GGA-PBE gives a (110) film of CoAl (about 8 Å thick, with Pt for the outermost Al) a density of states N(E) averaged over approximately E_F ± 0.2 eV of 1.254 states/eV per atom, an electron spin polarization in an energy window around E_F of -67.23 % and a largest single-site spin moment (m_max) of 1.874 μB. GGA-PBE predicts that the (010) surface of PdNi3GeSi (space group P21/m) (3.8 Å film) has a vacuum work function of 4.73 eV. GGA-PBEsol gives Al-site Pb (next to 8 Al and 4 Mg) in MgAl3 (space group Cmmm) (1 in 24) a unit cell dimension a of 5.909 Å, a b-axis length of 8.228 Å, a lattice parameter c of 2.955 Å, a ⟨d⟩ from the doped site to its 12 NNs of 3.033 Å and a per-atom volume change ΔV/V_0 of 2.569 %. rev-vdW-DF2 gives a 2D sheet of W2SeTe3 (space group C2/m) (2 layers) an E_vac − E_VBM of 5.06 eV. r²SCAN predicts that the Hf2ZrCN2(10-10) surface (space group P-3m1) (11.2 Å film) has a density of states N(E) averaged over approximately E_F ± 0.2 eV of 0.239 states/eV per atom. PBE+D3(BJ) predicts that a 2D sheet of VS2 (space group P63/mmc) (2 layers) has a vacuum work function of 5.95 eV. SevenNet-0 (machine-learned potential) predicts that MgZnNi4O8 (space group I-4) has a highest Γ-point phonon frequency of the simulation cell of 561.4 cm⁻¹. GGA-PBE gives a neutral O vacancy defect (site 1 of 3) in Ta2O5 (space group Pbam) (28-atom cell, O-rich) a defect formation energy of 5.93 eV. PBE+D3 predicts that SnSi2S3O3 (space group P1) has a volume of 19.0 Å^3/atom. GGA-PBE gives Si2ZrTiO8 (space group Pmm2) a formation energy of -2.90 eV atom⁻¹. LDA gives the HfSiC2(11-20) surface (space group P3m1) (8.3 Å film) an E_vac − E_VBM of 4.12 eV. GGA-PBEsol gives a slab model of the (0001) surface of SiO2 (about 13 Å thick) an E_vac − E_VBM of 8.38 eV. GGA-PBE gives the Ni2Ge3(10-10) surface (space group P-3m1) (10.5 Å film) a vacuum work function of 4.52 eV. MS2 predicts that the (001) surface of Ba2HfO4 (space group I4/mmm) (20.4 Å film) has a calculated band-gap energy of 2.98 eV. HSE06@PBE predicts that the MgZnO2(11-20) surface (space group R-3m) (7.5 Å film) has an E_vac − E_VBM of 6.05 eV. RPBE predicts that neutral Ge on the Si site in SiGe (space group Imm2) (32-atom cell, Ge-rich) (remark: doubtful: it includes the strain energy of another functional's geometry) has a defect formation energy of 0.32 eV. r²SCAN predicts that the CdZnO2(11-20) surface (space group P3m1) (10.1 Å film) has a surface energy σ of 0.80 J m⁻². LAK gives ScInN2 (space group P4/mmm) a mixing energy relative to ScN and InN in the Fm-3m structure of 61.43 meV atom⁻¹. SevenNet-l3i5 (machine-learned potential) predicts that CuAlTe2 (space group R-3m) has a single-crystal elastic constant C44 of 14.83 GPa, a Poisson's ratio (Voigt–Reuss–Hill average) of 0.332, a polycrystalline P-wave velocity of 3.724 km/s, a transverse acoustic velocity v_T in polycrystalline form of 1.869 km/s and a Debye temperature from elastic constants of 221.3 K. Measurements on CuAlTe2 (chalcopyrite, I-42d) find a Debye temperature of 303 K. optB88-vdW predicts that ZrTi3O8 (space group C2/m) has a formation energy of -3.50 eV atom⁻¹. GGA-PBEsol gives the InAlAsSb(11-20) surface (space group R3m) (8.7 Å film) a conduction band minimum below the vacuum level of 4.06 eV. GGA-PBEsol predicts that the high-pressure rhombohedral KO3Cl(11-20) surface (5.7 Å film) has a conduction band minimum below the vacuum level of 1.16 eV. GGA-PBE predicts that ZrTa5C6 (space group P-3m1) has a density of states N(E) averaged over approximately E_F ± 0.4 eV of 0.299 states/eV per atom. mBJ gives a neutral Cd self-interstitial in CdAs2 (space group I4122) (24-atom cell) a calculated width of the largest electronic gap close to E_F of 0.412 eV and a calculated energy gap between occupied and unoccupied states of 0.000 eV. Experiment gives undoped CdAs2 (I4122) a band gap of 1.0 eV (298 K). rev-vdW-DF2 predicts that the Tl2AlInSe4(100) surface (space group I-42m) (8.0 Å film) (remark: doubtful: it includes the strain energy of another functional's geometry) has a surface energy σ of 0.30 J m⁻². PBE+D3(BJ) predicts that the zinc-blende AlN(110) surface (18.5 Å film) (remark: doubtful: it includes the strain energy of another functional's geometry) has a surface energy σ of 2.79 J m⁻². PBE+D3(BJ) predicts that In5GaTe3Se3 (space group Cm) (remark: doubtful: the gap is so narrow that the bands may be inverted) has an average electron effective mass of 0.05 mₑ. GGA-PBE gives the CdMn3Te4(10-10) surface (space group P-3m1) (7.3 Å film) (remark: not the ground state) a mean nearest-neighbor separation of 2.790 Å, a film thickness (nucleus to nucleus) of 6.344 Å and a minimum interatomic distance of 2.703 Å. PBE+D3(BJ) gives a 2D sheet of Sb2S3 (space group R-3m) (1 layer) a mean nearest-neighbor separation of 2.707 Å, a thickness t measured between outermost atomic centres of 6.517 Å and a unit cell dimension a of 3.873 Å. PW91 predicts that Pb substituting for Sc in BaSrScTaO6 (space group F-43m) (1 in 4) (remark: doubtful) has a total magnetic moment per cell of 0.407 μB and a largest single-site spin moment (m_max) of 0.119 μB. r²SCAN gives the (001) surface of WTiIr2O8 (space group Immm) (9.8 Å film) a calculated band-gap energy of 0.00 eV. MACE-MPA-0 (machine-learned potential) gives C (space group Fd-3m) a volume of 5.7 Å^3/atom. Experimentally, it has a volume of 5.67 Å³/atom (diffraction).